Computed values

fluorite CeO2 by DFT (r2SCAN) (remark: without LO-TO splitting) => highest phonon wavenumber at q = 0 (without LO–TO splitting) 435 1/cm; vs expt.: highest zone-centre phonon 462 cm⁻¹ (cubic fluorite, powder, Raman spectroscopy)
intermetallic WMo [C2/m] by hybrid DFT (HSE06) => computed VBM–CBM gap 0.00 eV
Rb2CaMgF6 [Fm-3m], at 1.5 GPa by HISS => min. optical phonon freq. at Γ (imag. as negative) 77.45 1/cm
Ag1 Au2 Cu3 In3 Y3 [Imm2] by PET-MAD-S 1.6 (machine-learned potential) => cell volume per atom 19.7 Å^3/atom
intermetallic Mn2CoAl [F-43m] by optB86b-vdW+SOC => computed VBM–CBM gap 0.00 eV
titanium silicide Ti3Si [Pmmn] by DFT (PBEsol) => cell volume per atom 15.1 Å^3/atom
aluminum oxide Al2O3 [R3m], (10-10) biaxial strain, ε = +2.4% by PET-MAD-S 1.6+D3(BJ) (machine-learned potential) => energy difference ΔE with respect to the unstrained lattice 11.35 meV atom⁻¹, mean in-plane normal stress in the tension-positive convention 8.248 GPa
CsRb2BiF6 [R3] by hybrid DFT (HSE06) => formation enthalpy -2.69 eV/atom